Q: What does DFT-PBE give for Al<sub>2</sub>MnCu in No. 123?
A: The length of lattice vector a is 2.805 Å, the length of lattice vector c is 6.729 Å, the mass per unit volume is 5.409 g/cm³, the mean nearest-neighbour distance is 2.597 Å and the shortest interatomic distance d<sub>min</sub> is 2.593 Å.

Task: estimate the DFT-PBEsol result for Ge<sub>3</sub>SiO<sub>8</sub> in No. 12.
Answer: length of lattice vector a 8.716 Å, lattice constant b 5.676 Å, length of lattice vector c 4.373 Å, mass per unit volume 5.740 g/cm³, mean nearest-neighbour distance 1.827 Å and conventional unit-cell parameter β 90.20 degrees

Q: What does DFT-PBEsol give for SiO<sub>2</sub> in No. 19?
A: The length of lattice vector a is 7.035 Å, the lattice constant b is 7.134 Å and the length of lattice vector c is 7.134 Å.
When it is measured, a = 7.09, b = 7.22, c = 7.3 Å (diffraction, on the paper's own axes).

Task: estimate the PBE+D3(BJ) result for Cl substituting for S in MoSSe in P-3m1 (1 in 8).
Answer: length of lattice vector a 3.210 Å, length of lattice vector c 12.42 Å, average distance from the dopant site to its 3 nearest neighbors 2.490 Å and relative change in mean atomic volume -0.176 %